crystal, symmetry, method, remark, net magnetic moment μ [Bohr magnetons per atom], expt.
MnFe4B2P, "I4/mcm, no. 140", r2SCAN, -, 1.40, "MnFe4B2P (alloy, tetragonal Cr5B3 type, I4/mcm): saturation moment per atom 0.9387 μB (5 K, SQUID magnetometry)"
Cs2Li2TiTe4, "Ibam, no. 72", PBE, -, 0.00, -
Na2B2F7(BF4), "P1, no. 1", PBEsol, -, 0.00, -
AgVSe2, "Cm, no. 8", r2SCAN+rVV10, -, 0.50, -
K2BeF4, Fddd, r2SCAN, -, 0.00, -
CaCu2O2, "I41/amd, no. 141", PBE, -, 0.00, -
HfRuOsSi, "F-43m, no. 216", r2SCAN, -, 0.00, -
KSbF6, "R-3m, no. 166", r2SCAN, -, 0.00, -
U6Ni, "I4/mcm, no. 140", PBE, -, 0.00, -
Cs2Se, "P63/mmc, no. 194", rev-vdW-DF2, -, 0.00, -
NaGaTe2, C2/c, r2SCAN, -, 0.00, -
Ba2CoReO6, "Fm-3m, no. 225", r2SCAN+U, -, 0.20, -
SmZrSb, I4/mmm, r2SCAN, 4f moments left out, 0.10, -
Li2CaGe, "Fm-3m, no. 225", r2SCAN, -, 0.00, -
Mg6Bi2PN, "Fm-3m, no. 225", r2SCAN+rVV10, -, 0.00, -
Zr5BSb3, P63/mcm, r2SCAN, -, 0.00, -
AlVO3, R-3, r2SCAN+U, -, 0.00, -
Pb2(SeO4)F2, "C2/c, no. 15", r2SCAN, -, 0.00, -
beta-KSiH3, Pnma, r2SCAN, -, 0.00, -
BaSrNb2O6, P4/mmm, r2SCAN, -, 0.00, -
KNaMg2F6, Fm-3m, HSE06, -, 0.00, -
Rb2S3, "Cmc21, no. 36", PBE, -, 0.00, -
TiCrBeB, "Pmmn, no. 59", r2SCAN, -, 0.00, -
Sr4Mn3SnO12, "Im-3m, no. 229", r2SCAN+U, -, 0.00, -